[RPBE] RbAu in Pm-3m, +1.5% biaxial strain in the (001) plane: E_strained − E_unstrained = 1.104 meV/atom, mean in-plane normal stress in the tension-positive convention = 0.297 GPa
[PET-OMAD-S+D3(BJ) (machine-learned potential)] orthorhombic AlB₃N₄ in Pmm2, pressure: 2 GPa: cell volume per atom = 9 Å³ per atom
[LDA] 1T-VS₂, in the unit cell of TiS₂ (remark: without LO-TO splitting): ω_max(Γ) = 371 cm^-1 [expt.: unstrained VS2 (P-3m1): highest zone-centre phonon = 390 cm⁻¹ (powder, 5 K, far-infrared absorption in a CsI pellet)]
[PBE] CSi3 in C2/m: average of the 4 shortest interatomic distances from the C site = 2.005 Å
[GW (G0W0 from PBEsol)] tetragonal LiBSiO₄ in I4̄: computed smallest direct gap = 10.02 eV
[PBEsol+D3] AgP2 in P21/c, -2% biaxial strain in the (001) plane: computed smallest direct gap = 0.818 eV
[r²SCAN+rVV10] 2H-WS2 in P63/mmc: cell volume per atom = 18 Å³ per atom [expt.: volume = 17.68 Å³/atom (diffraction)]
[PET-OMat-S (machine-learned potential)] KRbInLiCl6 in F-43m: polycrystalline longitudinal elastic wave velocity vl = 3.582 km s⁻¹, polycrystalline shear wave velocity = 1.954 km s⁻¹, θD from the mean sound velocity = 216.0 K
[PBEsol] LuMn5 in P6/mmm, on the lattice of LuNi5: magnetic moment per atom = 0.0 Bohr magnetons per atom
[optB88-vdW] B2NP in P-6m2: stiffness matrix element C13 = 2.96 GPa, stiffness matrix element C33 = 34.10 GPa, stiffness matrix element C44 = 9.33 GPa
[PET-OMat-S (machine-learned potential)] cubic WFeSr₂O₆ in Fm3̄m: cell volume per atom = 13 Å³ per atom [expt.: WFeSr2O6 (P21/c): volume = 12.57 Å³/atom (diffraction)]
[PBE] monoclinic Mo₂HfN₃ in Cm: cell volume per atom = 11 Å³ per atom
[SevenNet-l3i5 (machine-learned potential)] trigonal Al₁₀WTa in P312, under uniaxial strain of +2.4% in the [112̄0] direction: E_strained − E_unstrained = 2.550 meV/atom, uniaxial stress σ (positive in tension) = 2.126 GPa
[PBEsol] trigonal MnCdMgO₃ in P3m1: magnetic moment per atom = 0.8 Bohr magnetons per atom
[PBE] monoclinic Ta₂I in C2/m: DOS within ~0.2 eV of EF = 0.908 states/eV per atom, ⟨vF⟩ = 3.548 10⁵ m/s
[PET-OMat-S+D3(BJ) (machine-learned potential)] triclinic Na₅H₇Se₄O₁₈ in P1̄, +1.2% biaxial strain parallel to (010): cell volume per atom = 12 Å³ per atom [expt.: unstrained Na5H7Se4O18 (P-1): volume = 11.94 Å³/atom (diffraction)]